With r²SCAN+D4, we obtain for a sheet of Bi2Sb2SeTe5 an ionization potential of 5.24 eV.

Calculations on a two-dimensional structure of Sb2STe2 (No. 160) (1 layer) with PBE+D3(BJ) (remark: doubtful) yield an ionization potential of 4.81 eV.

With HSE06@PBE, we obtain for a (100) slab of RbTlO (No. 129) (7.6 Å film) an ionization potential of 4.14 eV.

Calculations on a (001) slab of PtPdTe4 (No. 14) (6.6 Å film) with r2SCAN yield an ionization potential of 4.92 eV.

Calculations on a (10-10) slab of wurtzite zinc monoxide (11.2 Å film) with HSE06 yield an ionization potential of 6.92 eV. In experiments on the (10-10) surface of ZnO (P63mc), the ionisation energy is 7.82 eV ((10-10) face).

Calculations on the (100) surface of chalcostibite CuSbS2 (Pnma) (9.0 Å film) with PBEsol yield an ionization potential of 5.13 eV. When CuSbS2 (Pnma) is measured, the ionisation energy is 4.98 eV (thermally treated, after in vacuo surface cleaning, residual Na and oxide, XPS).

Calculations on a film with its surfaces parallel to the (0001) planes of SiO2 (silicon(IV) oxide) (about 9 Å thick) with revTPSS yield an ionization potential of 8.42 eV.

Calculations on a film with its surfaces parallel to the (0001) planes of LaCl3 (lanthanum trichloride) (about 9 Å thick, with I for the outermost Cl) with PBE yield an ionization potential of 6.07 eV.